{"compound": "Sm2Ti2O5S2", "space_group": "I4/mmm", "system": "on the r2SCAN structure", "method": "DD-RSH-CAM", "remark": "4f levels left out", "theoretical smallest direct gap [eV]": 2.70, "expt.": "band gap = 2.0 eV"}
{"compound": "cubic SrTiO3", "method": "HSEsol", "C33 [GPa]": 384, "C44 [GPa]": 130, "C66 [GPa]": 130, "expt.": "C44 = 127 GPa (cubic)"}
{"compound": "Co2VGa", "space_group": "Fm-3m", "method": "optB86b-vdW", "V/N [Å3/atom]": 11.7, "expt.": "volume = 12.08 Å³/atom (diffraction)"}
{"compound": "Cs2KMnF6", "space_group": "Fm-3m", "method": "HSE06+D3", "Mn spin moment [μ_B]": 3.29}
{"compound": "scheelite-type EuWO4", "method": "HSEsol", "formation enthalpy [eV atom⁻¹]": -2.71}
{"compound": "AlSb", "space_group": "F-43m", "method": "optB88-vdW", "zone-centre transverse optical phonon frequency [cm-1]": 304, "expt.": "zone-centre TO phonon = 38.7 meV (Raman scattering)"}
{"compound": "matlockite-type PbBrF", "method": "RPBE", "remark": "it relaxed far from the starting structure", "theoretical E_g [eV]": 3.11}
{"compound": "HfAg", "space_group": "P4/nmm", "method": "PET-MAD (a learned potential that was trained on r2SCAN), at its own relaxed structure and not DFT's", "formation enthalpy [eV atom⁻¹]": -0.11}
{"compound": "MnGeO3", "space_group": "Pbca", "method": "optB86b-vdW", "V/N [Å3/atom]": 12.2, "expt.": "volume = 12.07 Å³/atom (diffraction)"}
{"compound": "K2CuGa3Se6", "space_group": "C2/c", "method": "revPBE+D3", "formation enthalpy [eV atom⁻¹]": -0.78}
{"compound": "tetragonal scheelite BiVO4", "space_group": "I41/a", "system": "on the r2SCAN structure", "method": "r2SCAN with independent particles and HSE06's gap, at long wavelengths", "index of refraction (n)": 2.47, "birefringence": 0.155, "expt.": "BiVO4 (phase not stated): refractive index = 2.45 (single crystal, at 670 nm, mean refractive index)"}
{"compound": "Ti2AlN MAX phase", "method": "PBE+D3", "C33 [GPa]": 312, "C44 [GPa]": 141, "C66 [GPa]": 130}